First-principles data

| crystal | symmetry | system | functional | remark | result | experiment |
|---|---|---|---|---|---|---|
| NbW3Si8 | P4/mmm | neutral Si vacancy (site 4 of 4), 48-atom cell | DFT (PBEsol) | - | density of states within about 0.4 eV of the Fermi level 0.301 states/eV per atom | - |
| Nb₈Cu₃NiAl₁₂ | No. 166 | - | SOGGA | - | density of states within about 0.4 eV of the Fermi level 0.454 states/eV per atom | - |
| Ba₂MgF₆ | No. 139 | - | r2SCAN+SOC | doubtful: it includes the strain energy of another functional's geometry | formation energy -4.07 eV/atom | - |
| Fe₇Pt₃Ni₂ | No. 10 | - | DFT (PBEsol) | - | lattice constant a 5.143 Å; lattice constant b 3.679 Å; lattice constant c 8.169 Å | - |
| ordered Ga₁.₅Al₀.₅NSb | No. 1 | V_Ga⁰ center (site 1 of 6), 32-site supercell | DFT (r2SCAN) | - | largest shift of a host atom 0.872 Å | - |
| MgZrRhIn | No. 216 | Mg_Zr⁰ center, 32-site supercell | DFT (r2SCAN) | - | mean outward shift of the defect site's first shell of neighbours -0.022 Å; largest shift of a host atom 0.110 Å | - |
| α-MgCl₂ | No. 166 | - | HSE06+D3 | - | volume 22.9 Å³/atom | volume 21.88 Å³/atom (diffraction) |
| In₇As₂Sb₅ | No. 1 | As_Sb⁰ center (site 3 of 5), 42-atom supercell, referenced to the pure elements | MACE-MPA-0 (machine-learned potential) | - | formation energy -0.20 eV | - |
| InGeI3 | Cmcm | neutral I vacancy (site 2 of 2), 30-atom cell, from the pure elements | AM05 | doubtful: it includes the strain energy of another functional's geometry | formation energy 2.04 eV | - |
| Pb₄CdTe₅ | No. 12 | - | optB88-vdW | - | theoretical widest gap near the Fermi level 0.458 eV; theoretical gap between filled and empty levels 0.458 eV | - |
| Au₄Si | No. 20 | - | mBEEF | doubtful: it includes the strain energy of another functional's geometry | formation energy -0.10 eV/atom | - |
| TiCo₄Ge₆ | No. 121 | - | hybrid DFT (HSE06) | - | theoretical band gap 0.00 eV | - |